## orthorhombic As3 Ba3 Rh1 [Pnma]
r2SCAN results
heat of formation: -1.1 eV/atom

## AgI [Fm-3m]
r2SCAN results
calculated VBM–CBM gap: 1.2 eV
experiment: AgI (P63mc): band gap = 2.8 eV

## monoclinic Au1 B1 O2 [P2₁/c]
r2SCAN results
calculated Eg^dir: 0.66 eV

## hexagonal Bi1 Br1 Hg3 S3 Se1 [P6₃mc]
r2SCAN+rVV10 results
atomic volume: 27 Å³/atom